Pb3UO6 (Pnma): calculated and measured properties

Volume. Calculations give 17.62 Å³/atom with r2SCAN. Measurements give 17.39 Å³/atom (diffraction).